Formula  Symmetry  Case  expt.  Functional  Remark  Result
tetragonal tungsten phosphide  No. 109  -  -  PET-OMAD-S (machine-learned potential)  doubtful: differences from other cells or methods may come from unequal k-meshes, smearings or other settings  shear modulus (Hill average) 97.81 GPa; Young's modulus (Hill average) 259.2 GPa; elastic constant C11 367.3 GPa; elastic constant C12 222.8 GPa; elastic constant C13 187.6 GPa; elastic constant C33 310.9 GPa
MoSTe  P63mc  -  -  PBE+D3(BJ)  -  shear modulus (Hill average) 45.31 GPa; Young's modulus (Hill average) 108.3 GPa; elastic constant C11 181.2 GPa; elastic constant C12 38.92 GPa; elastic constant C13 15.61 GPa
tetragonal InSc₂N₃  No. 139  in the YSc₂N₃ lattice  -  DFT-r2SCAN  -  shear modulus (Hill average) 110.5 GPa; Young's modulus (Hill average) 267.3 GPa; elastic constant C11 326.2 GPa; elastic constant C12 21.53 GPa; elastic constant C13 106.5 GPa
hcp hafnium  -  -  shear modulus = 55.8 GPa (hcp), Young's modulus = 138 GPa (hexagonal, 298 K), C11 = 181 GPa (experimental value quoted from Landolt-Börnstein), C12 = 77 GPa, C13 = 66.1 GPa (α, hcp, single crystal, 298 K, adiabatic), C33 = 196.9 GPa (hcp, single crystal, 298 K, contains 4.1 mass% Zr)  PET-MAD-S 1.6 (machine-learned potential)  -  shear modulus (Hill average) 48.93 GPa; Young's modulus (Hill average) 122.2 GPa; elastic constant C11 145.9 GPa; elastic constant C12 59.00 GPa; elastic constant C13 29.54 GPa; elastic constant C33 200.9 GPa
tetragonal ScVCu₂  No. 123  -  -  SevenNet-l3i5 (machine-learned potential)  -  shear modulus (Hill average) 40.80 GPa; Young's modulus (Hill average) 110.5 GPa; elastic constant C11 150.3 GPa; elastic constant C12 119.2 GPa; elastic constant C13 108.8 GPa; elastic constant C33 155.5 GPa
ZnTiNiO4  Imma  -  -  PET-OMat-S (machine-learned potential)  -  shear modulus (Hill average) 71.23 GPa; Young's modulus (Hill average) 186.3 GPa
tetragonal tungsten trioxide  No. 129  -  -  DFT-PBEsol  -  shear modulus (Hill average) 99.99 GPa; Young's modulus (Hill average) 254.6 GPa; elastic constant C11 351.3 GPa; elastic constant C12 207.4 GPa; elastic constant C13 100.0 GPa
hexagonal ordered LaI₁.₅Br₁.₅  No. 174  -  -  PET-MAD-S 1.6 (machine-learned potential)  -  shear modulus (Hill average) 14.10 GPa; Young's modulus (Hill average) 36.08 GPa; elastic constant C11 37.72 GPa; elastic constant C12 13.81 GPa; elastic constant C13 26.11 GPa; elastic constant C33 51.67 GPa
Hf2GeSiO8  I-4  -  -  MACE-MPA-0 (machine-learned potential)  -  shear modulus (Hill average) 96.47 GPa; Young's modulus (Hill average) 252.9 GPa; elastic constant C11 411.2 GPa; elastic constant C12 168.2 GPa; elastic constant C13 140.1 GPa; elastic constant C33 311.9 GPa
Cu3Au-type Pt₃Zn  -  -  -  PET-OMAD-S (machine-learned potential)  -  shear modulus (Hill average) 69.88 GPa; Young's modulus (Hill average) 189.0 GPa; elastic constant C11 275.9 GPa; elastic constant C12 182.7 GPa; elastic constant C44 91.71 GPa; Poisson's ratio (Hill average) 0.353
Mg3O2Se  P-3m1  on the lattice of Mg3O2S  -  DFT-PBE  doubtful: differences from other cells or methods may come from unequal k-meshes, smearings or other settings  shear modulus (Hill average) 68.78 GPa; Young's modulus (Hill average) 176.4 GPa; elastic constant C11 217.4 GPa; elastic constant C12 104.2 GPa; elastic constant C13 84.48 GPa; elastic constant C33 234.1 GPa
trigonal FeCo₈Ni  No. 156  -  -  EAM (force field)  -  shear modulus (Hill average) 62.70 GPa; Young's modulus (Hill average) 168.5 GPa; elastic constant C11 258.0 GPa; elastic constant C12 158.3 GPa; elastic constant C13 111.2 GPa; elastic constant C33 338.3 GPa